## MnBrCl (space group Pmn21)
r2SCAN+U+rVV10 results
largest local moment: 4.47 Bohr magnetons
magnetic polarization J: 0.00 T
energetic preference for ferromagnetism over the lowest-lying alternative ordering: -30 meV per magnetic atom

## Ga3Rh4Ru2V3 (space group P-3m1)
r2SCAN meta-GGA results
largest local moment: 1.44 Bohr magnetons
magnetic polarization J: 0.29 T
absolute value of the spin polarization at E_F: 93 %
energetic preference for ferromagnetism over the lowest-lying alternative ordering: 15.5 meV per magnetic atom

## MnKO2 (space group Cmcm)
r2SCAN+rVV10 results
largest local moment: 3.05 Bohr magnetons
magnetic polarization J: 0.00 T
energetic preference for ferromagnetism over the lowest-lying alternative ordering: -96 meV per magnetic atom

## IrLu5Sb2 (space group I4/mcm)
r2SCAN meta-GGA results
largest local moment: 0.21 Bohr magnetons
magnetic polarization J: 0.00 T
absolute value of the spin polarization at E_F: 0.0 %
energetic preference for ferromagnetism over the lowest-lying alternative ordering: -19 meV per magnetic atom

## Ag3Mn2O5 (space group P-1)
r2SCAN+U results
largest local moment: 3.32 Bohr magnetons
magnetic polarization J: 0.70 T
energetic preference for ferromagnetism over the lowest-lying alternative ordering: 4 meV per magnetic atom

## RuNiP (space group Pnma)
r2SCAN meta-GGA results
largest local moment: 0.10 Bohr magnetons
magnetic polarization J: 0.05 T
absolute value of the spin polarization at E_F: 24 %
energetic preference for ferromagnetism over the lowest-lying alternative ordering: 0.0 meV per magnetic atom

## KCuMn3S4 (space group Cmme)
r2SCAN meta-GGA results
largest local moment: 4.31 Bohr magnetons
magnetic polarization J: 0.76 T

## V2HfN3 (space group P2/c)
r2SCAN meta-GGA results
largest local moment: 1.43 Bohr magnetons
magnetic polarization J: 0.00 T
energetic preference for ferromagnetism over the lowest-lying alternative ordering: -249 meV per magnetic atom

## MnNiCl4 (space group P21212)
r2SCAN+U results
largest local moment: 4.46 Bohr magnetons
magnetic polarization J: 0.00 T
energetic preference for ferromagnetism over the lowest-lying alternative ordering: -40 meV per magnetic atom

## Ni4TeS7 (space group R3)
r2SCAN meta-GGA results
largest local moment: 1.33 Bohr magnetons
magnetic polarization J: 0.00 T
energetic preference for ferromagnetism over the lowest-lying alternative ordering: -95 meV per magnetic atom

## Co3FeH (space group I4mm)
r2SCAN meta-GGA results
largest local moment: 2.73 Bohr magnetons
magnetic polarization J: 1.98 T
absolute value of the spin polarization at E_F: 66 %
energetic preference for ferromagnetism over the lowest-lying alternative ordering: 176 meV per magnetic atom

## U2CoSb4 (space group P-4m2)
r2SCAN+rVV10 results
largest local moment: 2.27 Bohr magnetons
magnetic polarization J: 0.00 T
absolute value of the spin polarization at E_F: 0.0 %
experimental value: UCo0.5Sb2 (alloy, P4/nmm): saturation moment per atom = 0.3171 μB (1.9 K, spontaneous magnetization along the easy axis)